Calculated properties

HSE06 gives KTl3Mn2Cl9 (P-3m1) a calculated energy band gap of 0.0 eV. HSE06 predicts that C₁₂H₁₆Br₂N₂Na₂O₇S₂ (C2) has a calculated energy band gap of 4.5 eV. HSE06 gives Na3Ac2USe6 (C2/m) a calculated energy band gap of 1.1 eV. HSE06 predicts that NaLiUSe₃ (C2/m) has a calculated energy band gap of 2.2 eV. GW (G0W0@r²SCAN) predicts that TlAlF4 (C2/c) has a calculated energy band gap of 7.6 eV. HSE06 gives VOF₃ (Pc) a calculated energy band gap of 4.8 eV. r2SCAN gives La₂PtCu₃ (Fmmm) a calculated energy band gap of 0.0 eV. r2SCAN predicts that Cr₃Pd₁₂Au (P4/mmm) has a calculated energy band gap of 0.0 eV. r²SCAN+rVV10 gives Li2SrNpCl8 (P2/m) a calculated energy band gap of 1.7 eV. HSE06 gives Ce2BiSbSe2 (P-4m2) a calculated energy band gap of 0.0 eV. HSE06 gives MnTa₂Se₆ (C2/m) a calculated energy band gap of 0.0 eV. r²SCAN+rVV10 predicts that KPBr₄ (P2₁/c) has a calculated energy band gap of 2.8 eV. r2SCAN gives VIrPd₂ (Ama2) a calculated energy band gap of 0.0 eV. r2SCAN gives Sr2Pt2GaAl (Ibam) a calculated energy band gap of 0.0 eV. HSE06 gives Sr₂GaSnN (P2₁/m) a calculated energy band gap of 0.1 eV. HSE06 predicts that C8H16N2S4 (P21/c) has a calculated energy band gap of 4.3 eV. r2SCAN gives Sr₂RhAuAl₄ (Amm2) a calculated energy band gap of 0.0 eV. HSE06 predicts that Zn₂GeSiAs₄ (I-42m) has a calculated energy band gap of 0.5 eV. HSE06 predicts that La₇CoCl₁₂ (R-3) has a calculated energy band gap of 0.6 eV. HSE06 gives ZnMn₂S₄ (Fd-3m) a calculated energy band gap of 0.0 eV. HSE06 predicts that La₂MgFeO₆ (C2/m) has a calculated energy band gap of 2.3 eV. r2SCAN predicts that Pd₇Bi (Fm-3m) has a calculated energy band gap of 0.0 eV. HSE06 gives LiFeVSe₃ (P2₁/m) a calculated energy band gap of 0.0 eV. HSE06 predicts that Ta₂O₅ (C2) has a calculated energy band gap of 3.9 eV. In experiments on Ta2O5 (Amm2), the band gap is 4.0 eV (powder, diffuse reflectance).